Calculated properties

When RuNiLaP2 in No. 119 is calculated with DFT-r2SCAN, the magnetic moment is 0.11 μB per atom. We ran r²SCAN, Reuss's bound at 300 K on D022 Al3Nb in No. 139 and found that its r2SCAN Reuss-averaged bulk modulus at 300 K is 131.7 GPa. When Be2NbC2 in No. 164 is calculated with DFT-r2SCAN, the G-modulus is 231 GPa and the Young's modulus E is 531 GPa. When ceria (CeO2) is calculated with r²SCAN+U, the density ρ is 7.10 g/cm³. Experiment gives it a density of 7132 kg/m³ (296 K). When Cs2Li2O4H2 in No. 71 is calculated with DFT-r2SCAN, the E_f is -1.42 eV atom⁻¹. We ran DFT-r2SCAN on YCa2N2 in No. 164 and found that its density ρ is 3.28 g/cm³, its decomposition energy ΔE_d (compound minus competing phases) is 12 meV/atom, its atomization energy per atom is 4.88 eV atom⁻¹ and its DOS at the Fermi level is 0.15 per eV per atom. When VO2(M) is calculated with r²SCAN+U, the E_f is -2.46 eV atom⁻¹. Measurements on it find a formation enthalpy of -344 kcal/mol for V2O4 (298 K). When C2NSCl2F in P212121 is calculated with r²SCAN+D4, the density ρ is 1.91 g/cm³ and the decomposition energy ΔE_d (compound minus competing phases) is 315 meV/atom. We ran DFT-r2SCAN on VCuO3 in No. 11 and found that its magnetic moment is 0.00 μB per atom. We ran DFT-r2SCAN on vacancy-ordered double perovskite Rb2PdBr6 in Fm-3m and found that its volume is 32.1 Å³ per atom. In experiments on Rb2PdBr6 (Fm-3m), the volume is 27.94 Å³/atom (diffraction). When PtMg2H4 in No. 139 is calculated with r²SCANh, the magnetic moment is 0.00 μB per atom. We ran r²SCAN+rVV10 on ThPO4Cl in No. 14 and found that its density ρ is 5.59 g/cm³ and its atomization energy per atom is 6.37 eV atom⁻¹.